Computed values

| compound | symmetry | system | lab value | theory | remark | result |
|---|---|---|---|---|---|---|
| AlNiRuTa | P4mm, #99 | (110) slab, 6.4 Å thin film | - | SevenNet-0 (machine-learned potential) | - | surface energy 1.7 J/m2 |
| Ta₃CoS₆ | P6₃22, #182 | - | - | DFT-PBEsol | - | density of states within about 0.4 eV of the Fermi level 0.484 states/eV per atom |
| HfTi₂CN₂ | P3̄m1, #164 | (101̄0) slab, 10.7 Å thin film | - | optB88-vdW | doubtful: it includes the strain energy of another functional's geometry | surface energy 3.2 J/m2 |
| AgCuSn | I4/mmm | Zn substituting for Sn, 25% Zn | - | DFT-r2SCAN | - | density of states within about 0.4 eV of the Fermi level 0.334 states/eV per atom |
| zinc silicate | Pbam, #55 | (010) slab, 4.7 Å thin film | - | DFT (LDA) | - | ionization energy 5.2 eV |
| hexagonal ReB2 | P63/mmc | P substituting for B, 1 in 16 | - | DFT-r2SCAN | - | density of states within about 0.4 eV of the Fermi level 0.162 states/eV per atom |
| ScYN₂ | P4/mmm, #123 | - | - | DFT-r2SCAN | - | calculated band gap 0.4 eV |
| W₃SiGe₅ | Fmm2, #42 | (010) slab, 7.1 Å thin film | - | DFT-PBE | - | mean distance to the nearest neighbour 2.569 Å; distance between the film's outermost nuclei 5.068 Å; shortest distance between two atoms 2.497 Å |
| YB₂C₂ | C2/m, #12 | neutral vacant C site (VC), 30-atom supercell | - | DFT-r2SCAN | - | mean outward shift of the defect site's first shell of neighbours 0.081 Å; largest shift of a host atom 0.587 Å |
| WTeMo₂O₁₂ | P4, #75 | - | - | RPBE | - | energy of formation -1.5 eV/atom |
| Al₂NP | R3̄m, #166 | (101̄0) slab, 5.4 Å thin film | - | DFT-PBE | doubtful: it includes the strain energy of another functional's geometry | surface energy 0.7 J/m2 |
| chalcopyrite silver gallium sulfide | I4̄2d, #122 | - | volume 21.15 Å³/atom (diffraction) | DFT-PBEsol | - | volume 21 Å³/atom |
| WAl12 | Im-3 | (001) surface, 11.3 Å film | - | DFT-PBEsol | doubtful: the k-mesh, or the interpolation on it, may be too coarse | density of states within about 0.2 eV of the Fermi level 0.439 states/eV per atom |
| ordered Sn₀.₂₅Si₀.₇₅ | Cmcm, #63 | neutral F in an interstitial position (Fᵢ), Si-rich limit, 32-atom supercell | - | DFT (LDA) | doubtful: it includes the strain energy of another functional's geometry | defect formation energy -2.3 eV |
| ordered GaTe₀.₂₅Se₀.₇₅ | P2/m, #10 | - | - | PET-OMAD-S+D3(BJ) (machine-learned potential) | - | shear modulus (Hill average) 20.83 GPa; Young's modulus (Hill average) 52.58 GPa; Poisson's ratio (Hill average) 0.262 |
| tetragonal BaO2 | I4/mmm | (001) surface, 13.8 Å film | - | DFT (LDA) | - | ionization energy 4.7 eV |
| WBa₂TeO₈ | I4̄, #82 | - | - | MACE-MPA-0 (machine-learned potential) | - | volume 18 Å³/atom |
| niobium carbide | F4̄3m, #216 | (110) slab, 10.2 Å thin film | NbC (Fm-3m): work function 3.8 eV | DFT-r2SCAN | - | work function 3.9 eV |
| vulcanite (copper monotelluride) | - | free-standing 2D crystal, thickness of 2 layers | - | PBE+D3(BJ) | - | cleavage energy 0.6 J/m2 |
| SnSiO4 | P21/c | - | - | WC | doubtful: it includes the strain energy of another functional's geometry | energy of formation -2.1 eV/atom |
| Cu₂Li₂SeTe | P4mm, #99 | neutral vacant Te site (VTe), 24-atom cell, chemical potentials of the pure elements | - | AM05 | doubtful: it includes the strain energy of another functional's geometry | defect formation energy 2.2 eV |
| AlGa₃In₂N₆ | Pm, #6 | - | - | GFN1-xTB (tight binding) | - | volume 14 Å³/atom |
| hafnium silicate | F4̄3m, #216 | (110) slab, 11.7 Å thin film | - | DFT-HSE06 | - | calculated smallest direct gap 1.891 eV |
| TiCoNi2Al2 | P3m1 | - | - | SevenNet-0 (machine-learned potential) | without LO-TO splitting | top optical phonon 311 cm-1 |